Simulation summary

[PBEsol] Ag2CdSiSe2S2 [Pc]: GH = 16.34 GPa, Young's modulus (Voigt–Reuss–Hill average) = 45.01 GPa, Γ-point frequency of the computational cell's topmost phonon branch = 494.0 cm⁻¹, enthalpy of mixing ΔH_mix from the Pmn21 end members Ag2CdSiS4 and Ag2CdSiSe4 = 1.038 meV per atom, Poisson's ratio (Voigt–Reuss–Hill average) = 0.377, longitudinal acoustic velocity (polycrystalline average) = 3.996 km/s
[PBEsol] HgCu2Br3I [#1]: GH = 7.95 GPa, Young's modulus (Voigt–Reuss–Hill average) = 20.95 GPa, Poisson's ratio (Voigt–Reuss–Hill average) = 0.317, longitudinal acoustic velocity (polycrystalline average) = 2.256 km/s, polycrystalline transverse sound velocity = 1.167 km/s, θD^el = 127.8 K
[PBEsol] AlSiCN [#156]: GH = 142.7 GPa, Young's modulus (Voigt–Reuss–Hill average) = 349.0 GPa, elastic stiffness c11 = 440.0 GPa, elastic stiffness c12 = 121.4 GPa, elastic stiffness c13 = 84.17 GPa
[SevenNet-l3i5 (machine-learned potential)] BaSbO3 [P-1]: GH = 38.15 GPa, Young's modulus (Voigt–Reuss–Hill average) = 103.2 GPa, Γ-point frequency of the computational cell's topmost phonon branch = 548.2 cm⁻¹, Poisson's ratio (Voigt–Reuss–Hill average) = 0.353, longitudinal acoustic velocity (polycrystalline average) = 5.095 km/s, polycrystalline transverse sound velocity = 2.429 km/s
[PBEsol] barium aluminum niobate [#225]: GH = 104.2 GPa, Young's modulus (Voigt–Reuss–Hill average) = 260.6 GPa, elastic stiffness c11 = 275.7 GPa, elastic stiffness c12 = 122.7 GPa, elastic stiffness c44 = 128.2 GPa, Γ-point frequency of the computational cell's topmost phonon branch = 760.1 cm⁻¹
[MACE-MPA-0 (machine-learned potential)] ordered InTe0.5Se0.5 [#99]: GH = 11.33 GPa, Young's modulus (Voigt–Reuss–Hill average) = 30.03 GPa, elastic stiffness c11 = 61.36 GPa, elastic stiffness c12 = 36.66 GPa, elastic stiffness c13 = 23.49 GPa, elastic stiffness c33 = 22.51 GPa
[PBEsol] cubic strontium fluoride, initial structure: fluorite: GH = 34.45 GPa, Young's modulus (Voigt–Reuss–Hill average) = 89.39 GPa, elastic stiffness c11 = 125.5 GPa, elastic stiffness c12 = 47.65 GPa, elastic stiffness c44 = 31.74 GPa, Poisson's ratio (Voigt–Reuss–Hill average) = 0.298 [observed: shear modulus = 34.91 GPa (fluorite, 295 K, Hill average of single-crystal constants, ultrasonic pulse), Young's modulus = 90 GPa, C11 = 124 GPa (cubic, single crystal, 298 K), C12 = 45 GPa, C44 = 31.9 GPa (298 K, ultrasonic pulse superposition), Poisson's ratio = 0.289 (fluorite, 300 K, Hill average of single-crystal constants, ultrasonic pulse)]
[PET-OMAD-S (machine-learned potential)] Ga2SbTe4 [I4/m]: GH = 16.90 GPa, Young's modulus (Voigt–Reuss–Hill average) = 39.87 GPa, elastic stiffness c11 = 44.95 GPa, elastic stiffness c12 = 5.96 GPa, elastic stiffness c13 = 7.02 GPa, elastic stiffness c33 = 58.34 GPa
[SevenNet-l3i5 (machine-learned potential)] Sn2InPdBa [#107]: GH = 14.54 GPa, Young's modulus (Voigt–Reuss–Hill average) = 40.13 GPa, elastic stiffness c11 = 69.69 GPa, elastic stiffness c12 = 40.13 GPa, elastic stiffness c13 = 51.62 GPa, elastic stiffness c33 = 85.93 GPa
[MACE-MPA-0 (machine-learned potential)] LaIrSiO [P4/nmm]: GH = 44.97 GPa, Young's modulus (Voigt–Reuss–Hill average) = 122.6 GPa, elastic stiffness c11 = 192.2 GPa, elastic stiffness c12 = 102.4 GPa, elastic stiffness c13 = 128.7 GPa, elastic stiffness c33 = 279.6 GPa
[PBEsol] Ga3BN4 [#215]: GH = 138.2 GPa, Young's modulus (Voigt–Reuss–Hill average) = 343.9 GPa, Γ-point frequency of the computational cell's topmost phonon branch = 733.9 cm⁻¹, enthalpy of mixing ΔH_mix from the F-43m end members BN and GaN = 190.3 meV per atom, Poisson's ratio (Voigt–Reuss–Hill average) = 0.244, empirically estimated Vickers hardness = 20.87 GPa
[PET-OMAD-S (machine-learned potential)] Al6N4PAs [#156]: GH = 37.83 GPa, Young's modulus (Voigt–Reuss–Hill average) = 102.8 GPa, elastic stiffness c11 = 161.8 GPa, elastic stiffness c12 = 70.92 GPa, elastic stiffness c13 = 109.5 GPa, elastic stiffness c33 = 234.7 GPa
[PET-OMat-S (machine-learned potential)] TiTaN2 [#36]: GH = 201.0 GPa, Young's modulus (Voigt–Reuss–Hill average) = 492.3 GPa, Poisson's ratio (Voigt–Reuss–Hill average) = 0.224, longitudinal acoustic velocity (polycrystalline average) = 7.413 km/s, polycrystalline transverse sound velocity = 4.419 km/s, θD^el = 668.1 K
[MACE-MPA-0 (machine-learned potential)] GaPtZr [#194]: GH = 53.08 GPa, Young's modulus (Voigt–Reuss–Hill average) = 141.5 GPa, elastic stiffness c11 = 264.7 GPa, elastic stiffness c12 = 141.2 GPa, elastic stiffness c13 = 96.64 GPa, elastic stiffness c33 = 151.1 GPa
[PET-OMAD-S (machine-learned potential)] pyrite-type magnesium fluoride: GH = 57.45 GPa, Young's modulus (Voigt–Reuss–Hill average) = 145.8 GPa, energy relative to the rutile phase = 54.08 meV per atom, Poisson's ratio (Voigt–Reuss–Hill average) = 0.269, longitudinal acoustic velocity (polycrystalline average) = 7.303 km/s, polycrystalline transverse sound velocity = 4.104 km/s [observed: MgF2 (P42/mnm): Young's modulus = 110 GPa, Poisson's ratio = 0.276 (single crystal); MgF2 (rutile, P42/mnm): shear modulus = 54.31 GPa (single crystal, 298 K, Hill average from single-crystal constants, ultrasonic pulse), longitudinal speed of sound = 7.4 km/s (polycrystal), transverse speed of sound = 4.164 km/s (polycrystal, 298 K, ultrasonic pulse)]
[PBEsol] AlZn2AgS2O2 [#42]: GH = 24.67 GPa, Young's modulus (Voigt–Reuss–Hill average) = 68.01 GPa, Γ-point frequency of the computational cell's topmost phonon branch = 696.7 cm⁻¹, enthalpy of mixing ΔH_mix from the I-42m end members AgZn2AlS4 and AgZn2AlO4 = 57.98 meV per atom, Poisson's ratio (Voigt–Reuss–Hill average) = 0.378, longitudinal acoustic velocity (polycrystalline average) = 5.120 km/s